Computed values

[GGA-PBEsol] Co5Pd3 in C2/m, -1.5% uniaxial strain along [010]: density of states N(E) averaged over approximately EF ± 0.2 eV = 1.022 states/eV per atom, spin polarisation of the electronic states near the Fermi level = -73.23 %, largest on-site spin moment = 1.845 μ_B, E_strain = 2.614 meV per atom, uniaxial normal stress (compression negative) = -4.575 GPa
[GGA-PBE] HfZrTaO6 in P3m1, #156 (remark: doubtful): density of states N(E) averaged over approximately EF ± 0.4 eV = 0.469 states/eV per atom
[optB88-vdW] SnZr2WSe8 in P3m1: formation enthalpy = -0.81 eV atom⁻¹
[HSE06] Cd5Se4Te in I-4m2: calculated electronic band gap = 1.31 eV [lab value: CdSe0.8Te0.2 (alloy, P63mc): band gap = 1.56 eV (film, optical absorption)]